AgRhF4 [Cmmm]
functional: rVV10
computed largest spacing between adjacent energy levels near the Fermi level: 0.529 eV
computed HOMO-LUMO gap: 0.529 eV

FeCoNi [Imm2], Pt at the Ni position, 1 out of 9
functional: PBEsol
energy of substitution: -0.18 eV

Ge3Bi2S6 [Cm], As at the S position (site 3 of 6), 1 out of 18
functional: PET-OMat-S (machine-learned potential)
remark: doubtful: it includes the strain energy of another functional's geometry
energy of substitution: 0.34 eV

KRh2As2 [I4/mmm]
functional: r2SCAN
V/N: 21.5 Å^3/atom

plumbous chloride [Fm-3m], neutral native Cl interstitial, supercell size: 24 atoms
functional: HSE06
remark: doubtful: the cell, or its vacuum, may be too small for this result
computed largest spacing between adjacent energy levels near the Fermi level: 3.274 eV
computed HOMO-LUMO gap: 1.016 eV
measured: PbCl2 (Pnma): band gap = 4.86 eV (probably a direct gap, at an unstated temperature, from optical spectra, on microcrystals embedded in NaCl)

tantalum diarsenide [C2/m], Bi at the As position (8-fold site), 1 out of 32
functional: HISS
computed HOMO-LUMO gap: 0.107 eV

TaZn3 [P63/mmc], Mn at the Ta position (site 2 of 2), 1 out of 12
functional: r2SCAN+rVV10
energy of substitution: 0.51 eV

YTaAl [P4/nmm], neutral Al vacancy, 24-atom supercell, referenced to the pure elements
functional: MACE-MPA-0 (machine-learned potential)
defect formation enthalpy ΔHf: 2.11 eV